Computed values

optB88-vdW run on SnPbSi4Ge6 in No. 6, (010) plane strained biaxially by -1.5% finished: density of electronic states g(E) within roughly 0.4 eV on either side of the Fermi level = 0.056 states/eV per atom, strain-induced change in total energy = 4.708 meV/atom, avg. in-plane stress (+ = tension) = -1.983 GPa
SCAN run on YMn6Sn6 (Y166) in No. 191, +1.2% [0001] uniaxial strain finished: density of electronic states g(E) within roughly 0.4 eV on either side of the Fermi level = 0.712 states/eV per atom, spin polarisation in the vicinity of the Fermi level = -39.29 %, largest atomic spin magnetic moment = 3.273 Bohr magnetons [observed: unstrained YMn6Sn6 (P6/mmm): ordered moment 1.95 μB (single crystal, for Mn, 1.5 K, single-crystal neutron diffraction)]
GGA-PBEsol run on ordered Mg0.5Hg0.5Te5 in No. 12, pressure: 1 GPa finished: density of electronic states g(E) within roughly 0.4 eV on either side of the Fermi level = 0.345 states/eV per atom
GGA-PBE run on Nb2TiVO8 in Pmmm (remark: doubtful: the cells may be in different spin or electronic states, so their differences needn't come from the stated change) finished: density of electronic states g(E) within roughly 0.4 eV on either side of the Fermi level = 0.498 states/eV per atom